DFT results

We ran hybrid DFT (HSE06) on ZrInSn2 (space group P4/mmm) and found that its calculated band gap E_g is 0.00 eV.
We ran DFT (LDA) on Sr₂BN₂Cl (space group R3̄m) and found that its average electron effective mass is 0.40 m0.
Experimentally, SiO2 (P42/mnm) has a highest zone-centre phonon of 966.2 cm⁻¹ (Raman). When silicon dioxide (space group Pnma) is calculated with SevenNet-0 (machine-learned potential) (remark: without LO-TO splitting), the highest optical phonon frequency at Γ is 879 1/cm.
When Ag2SnS2Te (space group Cmc21) is calculated with hybrid DFT (HSE06), the volume per atom is 27.6 A^3/atom.
We ran DFT (r2SCAN) on TiMo5 (space group P-3m1) and found that its calculated band gap E_g is 0.00 eV.
We ran SevenNet-0 (machine-learned potential) on ScNi₄Cu (space group F4̄3m) (remark: without LO-TO splitting) and found that its highest optical phonon frequency at Γ is 352 1/cm.
We ran DFT (PBEsol) on LaAu4Pd (space group F-43m) and found that its room-temperature resistivity is 37.5 micro-ohm cm.
When Zr₃Co₄Ge₄ (space group Immm) ((001) in-plane biaxial strain of -2.4%) is calculated with DFT (r2SCAN) (remark: without LO-TO splitting), the highest optical phonon frequency at Γ is 325 1/cm.